Calculated properties

| compound | symmetry | case | theory | remark | result | experiment |
|---|---|---|---|---|---|---|
| Zr2In intermetallic | P6_3/mmc | - | r2SCAN | - | unit cell dimension a 5.061 Å; c-axis lattice parameter 6.051 Å; mass per unit volume 7.355 g/cc; average distance from each atom to its closest neighbor 2.957 Å | - |
| TaTiSi (tantalum titanium silicide) | I4/mmm | - | WC | - | electronic density of states near the Fermi level (within about 0.2 eV) 0.619 states/eV per atom | - |
| Sc3C2 (scandium carbide) | R-3c | - | OFR2 | - | electronic density of states near the Fermi level (within about 0.2 eV) 0.695 states/eV per atom; total-energy difference E − E_P-3m1 31.38 meV per atom | - |
| Ba3Ta2O8 (barium tantalum oxide) | R-3m | - | EV93 | - | average electronic part of the relative permittivity 3.511; mean long-wavelength refractive index 1.874; ne − no 0.037 | - |
| SrZn2O3 | Immm | - | LDA | - | atomic volume 11.7 Å^3/atom | - |
| VNiSi (vanadium nickel silicide) | C2/m | - | PBEsol | - | electron-phonon resistivity at 300 K 45.4 μΩ cm | - |
| HfZrTaNb5S12 | P1 | - | TM | - | atomic volume 20.7 Å^3/atom | - |
| alpha-tin monosulfide | Pnma | under 1 GPa | HSE06 | - | calculated E_gap 1.19 eV | SnS (orthorhombic, Pnma) at ambient pressure: band gap 1.07 eV (ceramic) |
| VNi intermetallic | P2_1/m | uniaxial [010] strain of +1.6% | MEAM (force field) | without LO-TO splitting | highest-frequency Γ mode without LO–TO splitting 347 1/cm | - |
| Cu3In3SiSe8 | P-4 | at the lattice parameters of Cu3Ga3SiSe8 | GW (G₀W₀@r²SCAN) | - | calculated E_gap 1.24 eV | - |
| VSi2I6 | C2/m | - | LDA | - | atomic volume 31.6 Å^3/atom | - |
| Pt2AuIn intermetallic | P4/mmm | - | PBEsol | - | atomic volume 16.4 Å^3/atom | - |
| TaPd2Pt intermetallic | P4/mmm | - | LDA | - | atomic volume 14.8 Å^3/atom | - |
| K5PS | P4/mmm | - | SOGGA | doubtful | hole eff. mass (directional harmonic avg.) 0.596 m_0 | - |
| cobalt digermanide | Cmce | +1.8% shear, axes [001] and [100] | PBEsol | without LO-TO splitting | highest-frequency Γ mode without LO–TO splitting 299 1/cm | - |
| Li3Sb | Fm-3m | +1% biaxial strain in the (001) plane | r2SCAN | - | atomic volume 17.6 Å^3/atom | unstrained Li3Sb (Fm-3m): volume 17.75 Å³/atom (diffraction) |
| Sc3CuIn2Al3 intermetallic | P-62m | - | HSE12 | - | calculated E_gap 0.00 eV | - |
| Au2Te2Se | C2/m | - | AM05 | - | calculated E_gap 0.00 eV | - |
| SrAl2S2Se2 | Cccm | - | r2SCAN | - | hole eff. mass (directional harmonic avg.) 0.785 m_0; highest zone-center phonon frequency of the computed cell 485.3 1/cm | - |
| Ba2OsInO6 (barium osmium indium oxide) | Fm-3m | - | PBEsol | not the ground state | maximum spin magnetic moment on a single atom 1.483 μ_B | - |
| Mn2FeRu | Pmm2 | at 4 GPa | r2SCAN | - | atomic volume 11.0 Å^3/atom | - |
| CeZn2GaAl intermetallic | Imm2 | - | r2SCAN | - | atomic volume 19.1 Å^3/atom | - |
| Mn5SSe3Te | R3m | - | r2SCAN | not the ground state | maximum spin magnetic moment on a single atom 4.564 μ_B | - |
| SrCa2Sb2 (strontium calcium antimonide) | P-3m1 | - | PBEsol | - | frequency of the lowest Γ-point optical mode (negative values denote imaginary frequencies) 74.45 1/cm; average electronic part of the relative permittivity 8.293; mean phonon thermal conductivity κph at a temperature of 300 K 2.502 W m⁻¹ K⁻¹; lattice thermal conductivity perpendicular to the c axis at 300 K 2.344 W m⁻¹ K⁻¹; c-axis phonon thermal conductivity κph at T = 300 K 2.818 W m⁻¹ K⁻¹; direction-averaged lattice contribution to the thermal conductivity at 300 K with every element isotopically pure 2.514 W m⁻¹ K⁻¹ | - |